Computed values

When MgZnSeS in No. 156 is calculated with DFT-r2SCAN, the theoretical bandgap is 2.58 eV.
We ran DFT-r2SCAN on Ti4Ga2C3 in No. 164 and found that its theoretical bandgap is 0.00 eV.
When ordered Mg0.8Zn0.2S in No. 10 is calculated with DFT-HSE06, the theoretical bandgap is 3.56 eV.
We ran DFT-HSE06 on CsPmO2 in No. 194 (remark: 4f levels left out) and found that its theoretical bandgap is 4.24 eV.
When calcite-type gallium borate in No. 167 is calculated with DFT-HSE06, the theoretical bandgap is 6.25 eV.
We ran DFT-HSE06 on Ce6MgN8 in Fm-3m and found that its theoretical bandgap is 0.00 eV.
We ran DFT-r2SCAN on SrCa2O3 in Immm and found that its theoretical bandgap is 4.00 eV.
We ran r2SCAN+U on ScIrMo6O16 in No. 71 and found that its theoretical bandgap is 0.00 eV.
When Sr7NdAl4Ta4O24 in P-43m is calculated with DFT-r2SCAN (remark: 4f levels left out), the theoretical bandgap is 0.00 eV.
We ran r2SCANh on Ca5V3O13 in No. 176 and found that its theoretical bandgap is 3.13 eV.
When MgHg2ZnSe4 in No. 121 is calculated with G0W0 with spin-orbit coupling, the theoretical bandgap is 1.32 eV.
We ran DFT-HSE06 on Cs2SnGeS4 in No. 14 and found that its theoretical bandgap is 3.48 eV.
We ran HSEsol on TiWO4 in No. 14 and found that its theoretical bandgap is 0.55 eV.
When In15RhO24 in No. 5 is calculated with DFT-HSE06, the theoretical bandgap is 1.53 eV.
When Ga8Ti7WO28 in P1 is calculated with DFT-HSE06, the theoretical bandgap is 1.53 eV.
When TiNi2Cu in No. 139 is calculated with DFT-r2SCAN, the theoretical bandgap is 0.00 eV.
We ran DFT-HSE06 on AgGaTe2 in I-42d and found that its theoretical bandgap is 1.23 eV. Experiment gives it a band gap of 1.32 eV (chalcopyrite, 300 K).
When KVO3 (potassium metavanadate) in No. 8 is calculated with DFT-HSE06, the theoretical bandgap is 2.45 eV. Experiment gives KVO3 (Pbcm) a band gap of 3.1 eV (powder, 295 K, diffuse reflectance).
When Sr2BiAlO6 in P21/c is calculated with DFT-HSE06, the theoretical bandgap is 2.47 eV.
We ran HSE06+D3 on K7AsS2 in No. 63 and found that its theoretical bandgap is 1.52 eV.
When NaCa3MgRu2Si2 in No. 129 is calculated with r2SCAN+rVV10, the theoretical bandgap is 0.00 eV.
When Mg6Be6PbSn11P24 in No. 5 is calculated with r2SCANh, the theoretical bandgap is 1.61 eV.
We ran DFT-HSE06 on CsGaS2-mC16 in C2/c and found that its theoretical bandgap is 4.42 eV.
We ran DFT-r2SCAN on NaTi2TaN4 in No. 194 (spin polarization neglected) and found that its theoretical bandgap is 0.00 eV.